{"compound": "Al₂TeSe₄", "space_group": "I4/m", "method": "HSE06+D3", "net magnetization [μ_B/atom]": 0.00}
{"compound": "LuGdO₃", "space_group": "Pba2", "method": "r2SCAN", "remark": "without scattering by spins", "r2SCAN-BTE κl ∥ a at 300 K [W/(m K)]": 10.08, "lattice thermal cond. κ_latt ∥ b (T = 300 K, r2SCAN, Boltzmann eq.) [W/(m K)]": 10.05, "lattice thermal conductivity κL in the c direction at 300 K from the phonon BTE with the r2SCAN functional [W/(m K)]": 10.06, "isotope-pure κph at T = 300 K, averaged over directions (BTE, r2SCAN) [W/(m K)]": 10.14, "max. principal κL (300 K, BTE, r2SCAN) [W/(m K)]": 10.08}
{"compound": "NiLaH₄", "space_group": "Cmcm", "system": "(010) slab, spin-restricted", "method": "r2SCAN", "E_surf [J/m2]": 0.71}
{"compound": "GdAlB₂O₆", "space_group": "Ibam", "system": "temperature: 300", "method": "Boltzmann equation in the hybrid HSE06", "remark": "without scattering by spins", "average κL at 300 K (HSE06, BTE) [W/(m K)]": 4.86, "lowest directional lattice thermal conductivity at 300 K from the Boltzmann transport equation with HSE06 [W/(m K)]": 3.99, "ratio of maximum to minimum directional lattice thermal conductivity at 300 K from the Boltzmann transport equation with HSE06": 1.34}
{"compound": "CoTa₄Si", "space_group": "P4/mbm", "method": "r2SCAN", "shear modulus [GPa]": 122, "Young's modulus (Y) [GPa]": 311}
{"compound": "ordered Ga₀.₂Al₀.₈As", "space_group": "R3m", "system": "temperature: 300", "method": "r2SCAN", "max. principal κL (300 K, BTE, r2SCAN) [W/(m K)]": 55.98, "isotope-pure κph at T = 300 K, averaged over directions (BTE, r2SCAN) [W/(m K)]": 48.81, "four-phonon contribution to the total scattering rate of heat-carrying phonons at 300 K (BTE, r2SCAN) [%]": 12.0, "mean free path above which phonons carry half of the heat at 300 K (Boltzmann transport, r²SCAN) [nm]": 231.0, "r2SCAN-BTE κl ∥ a at 300 K [W/(m K)]": 55.98, "lattice thermal cond. κ_latt ∥ b (T = 300 K, r2SCAN, Boltzmann eq.) [W/(m K)]": 55.98}
{"compound": "Mo4Ge3Si", "space_group": "R3", "method": "r2SCAN", "V/N [Å³/atom]": 15.1}
{"compound": "GaSi4As", "space_group": "Imm2", "method": "r2SCAN", "shear modulus [GPa]": 61, "Young's modulus (Y) [GPa]": 148}
{"compound": "P", "space_group": "Cmc2₁", "experimental value": "P (black phosphorus, Cmce): band gap = 0.3 eV (bulk); P (molecular P4): density = 1.82 g/cm³", "method": "HSEsol", "calculated smallest direct band-gap energy Eg,dir [eV]": 2.35, "ρ [g/cm3]": 2.32, "E_compound − E_competing phases [meV atom⁻¹]": 20}
{"compound": "GeI₂", "space_group": "P6₃/mmc", "experimental value": "GeI2 (P-3m1): band gap = 2.59 eV (optical measurement)", "method": "r²SCAN+D4", "calculated E_gap [eV]": 1.72}
{"compound": "6H-SiC", "experimental value": "thermal conductivity = 4.9 W/(cm K) (6H, 300 K)", "method": "Boltzmann equation in r²SCAN", "relative coherence contribution to the lattice thermal conductivity at 300 K (BTE, r2SCAN) [%]": 0.20, "ratio of largest to smallest principal lattice thermal conductivity at 300 K from the phonon Boltzmann equation at the r²SCAN level": 1.57, "minimum principal component of κph(300 K) from the BTE at the r²SCAN level [W/(m K)]": 267.18, "mean relative phonon linewidth at 300 K (BTE, r2SCAN) [%]": 0.13, "r2SCAN direction-averaged lattice thermal conductivity κL at 300 K [W/(m K)]": 369.51}
{"compound": "BeS", "space_group": "Cmc2₁", "experimental value": "BeS (F-43m): band gap = 5.5 eV", "method": "HSE06", "calculated E_gap [eV]": 4.32}
{"compound": "AlMn₂", "space_group": "I4/mmm", "method": "r2SCAN", "E_form [eV per atom]": -0.19}
{"compound": "SrBa₂C₆F₅", "space_group": "P3m1", "method": "r²SCAN, from the optical spectrum", "intraband plasma frequency [eV]": 3.02}
{"compound": "CuGd₂O₄", "space_group": "I4/mmm", "method": "r²SCAN+U with the gap of HSE06, with independent particles", "imaginary refractive index k of the film at 365 nm": 0.35, "film refractive index at 365 nm": 2.73}
{"compound": "Pd₆Rb₇Se₁₂I", "space_group": "R3m", "method": "HSE06", "calculated E_gap [eV]": 1.33}